With HSE06, we obtain for N3 Nb2 V4 (space group C2) a volume of 11.2 Å³ per atom.
When CaGe2O5 (P-1) is measured, the volume is 11.35 Å³/atom (diffraction). With HISS, we obtain for CaGe2O5 (space group P-1) a volume of 11.2 Å³ per atom.
In experiments on Si (Fd-3m), the volume is 20.02 Å³/atom (diffraction). Calculations on Si (elemental silicon) (space group C2/m) with r²SCAN yield a volume of 20.9 Å³ per atom.
With r²SCAN, we obtain for cubic perovskite SrFeO3 (space group Pm-3m) a volume of 11.2 Å³ per atom.
Calculations on In3 S1 Se1 Te1 (space group P3m1) with TM yield a volume of 25.2 Å³ per atom.
With PET-OMat-S (machine-learned potential), we obtain for Ag1 Ta8 (space group I4/mmm) a volume of 18.2 Å³ per atom.
Calculations on Ca1 Li2 Na2 P2 (space group R3̄m) with WC yield a volume of 19.5 Å³ per atom.
With PET-OMAD-S (machine-learned potential), we obtain for ordered InTa₀.₅Nb₀.₅O₄ (space group P2) (+1.5% isotropic strain within the (010) plane) a volume of 12.3 Å³ per atom.